First-principles data

Si6C5 (C2/m); MACE-MPA-0 (machine-learned potential); atomic volume 9.7 Å³ per atom
ZnNSe3 (C2/m), at 3 GPa; PBE+D3(BJ); atomic volume 18.2 Å³ per atom
ordered InP0.5As0.5 (P3m1), P3m1 order with 17% unlike pairs; PET-MAD-S 1.6+D3(BJ) (machine-learned potential); atomic volume 26.6 Å³ per atom
ordered In0.5Ga0.5P (Cm), at 1 GPa; PBE+D3; electron effective mass m* 0.09 m₀ [measured: In0.5Ga0.5P (alloy, F-43m): electron mass 0.092 m_e (film, optically detected cyclotron resonance)]
Sn2Ge2Se3Te (P4/mmm); PET-OMAD-S (machine-learned potential); elastic stiffness coefficient c44 10.73 GPa; Poisson's ratio (Hill) 0.286; longitudinal wave velocity of the polycrystalline aggregate 3.577 km s⁻¹; transverse elastic wave velocity in the polycrystal 1.958 km s⁻¹; Debye temperature from elastic constants 221.8 K
PdP6H12O4 (C2/m); rev-vdW-DF2; atomic volume 13.1 Å³ per atom
ordered Ga0.5Al0.5P (P3m1); PBEsol+D3(BJ); atomic volume 20.1 Å³ per atom
AlGa2P2As (P3m1), on the lattice of In2AlP2As; PBE (remark: doubtful: the gap is so narrow that the bands may be crossed or inverted); calculated band-gap energy 0.12 eV
ordered Hf0.5Zr0.5N (C2/m), C2/m order; SevenNet-l3i5 (machine-learned potential); compression modulus 254 GPa
Ge5Si7 (Cm); GFN1-xTB (tight binding); compression modulus 79 GPa
ordered Hf0.8Zr0.2C (R-3m), +1% biaxial strain in the (0001) plane; PBE; atomic volume 12.8 Å³ per atom
NbZrSi2 (Pmmm); PBEsol; near-Fermi-level density of states (DOS, window half-width ≈ 0.2 eV) 0.570 states/eV per atom
nickel thioindate (Fd-3m); r2SCAN; magnetic moment 0.29 μB/atom
SnGe13 (Cm), -2% biaxial strain in the (010) plane; LDA; atomic volume 21.9 Å³ per atom
PbSi3C2Ge2 (Pm), +2% uniaxial strain along [001]; PBE; distance from Si to its farthest first-shell neighbor 3.204 Å
Sn2CGe (P-4m2); PET-OMat-S (machine-learned potential); heat of formation 0.60 eV per atom
O1-cobalt(IV) oxide; rev-vdW-DF2 (remark: without LO-TO splitting); highest Γ-point phonon frequency 562 1/cm
CrNBr (Cmmm), at 6 GPa; PBE; magnetic moment 0.59 μB/atom
NbVO4 (I-4m2), no spin; PBE (remark: doubtful: it includes the strain energy of another functional's geometry); energy relative to the solution obtained from ferromagnetic initial spins 533.5 meV per V atom
AlMg (Fd-3m); rev-vdW-DF2; ⟨v_F⟩ 10.13 10⁵ m/s
SbNb2AsO10 (Pm), on the lattice of SbNb2VO10; r2SCAN (remark: doubtful); near-Fermi-level density of states (DOS, window half-width ≈ 0.4 eV) 0.056 states/eV per atom
cubic strontium titanium oxide, +3% biaxial strain in the (001) plane; PET-OMat-S (machine-learned potential); E_strained − E_unstrained 21.70 meV per atom; average in-plane normal stress (+ tensile, − compressive) 8.880 GPa
GdCu2P2 (P4/nmm); PBE+U; atomic volume 16.1 Å³ per atom
YSr2SbO6 (Fm-3m); r2SCAN; electron effective mass m* 0.38 m₀
PbGaTi6 (P-6m2); r2SCAN (remark: doubtful); near-Fermi-level density of states (DOS, window half-width ≈ 0.2 eV) 0.719 states/eV per atom
GaBP2 (P-4m2); LDA; lowest optical phonon frequency at Γ (imaginary shown as negative) 162.4 1/cm
ordered Mg0.5Zn0.5Se (R-3m); r2SCAN; atomic volume 19.7 Å³ per atom
SnHgS2 (R3m); r2SCAN+rVV10 (remark: without LO-TO splitting); highest Γ-point phonon frequency 306 1/cm
Pd2Co3Ge2Si3 (Cmmm); AM05 (remark: doubtful: it includes the strain energy of another functional's geometry); heat of formation -0.32 eV per atom
inverse perovskite barium lithium hydride; r2SCAN; Poisson's ratio (Hill) 0.114; longitudinal wave velocity of the polycrystalline aggregate 4.968 km s⁻¹; transverse elastic wave velocity in the polycrystal 3.280 km s⁻¹; Debye temperature from elastic constants 454.9 K
ordered Hf0.5Zr0.5GeO4 (P2); PBE (remark: doubtful); orientationally averaged effective hole mass (harmonic average) 2.551 m₀
pyrite-type ruthenium(IV) sulfide, -4.5% uniaxial strain along [111]; PBE; atomic volume 14.7 Å³ per atom [measured: unstrained RuS2 (Pa-3): volume 14.72 Å³/atom (diffraction)]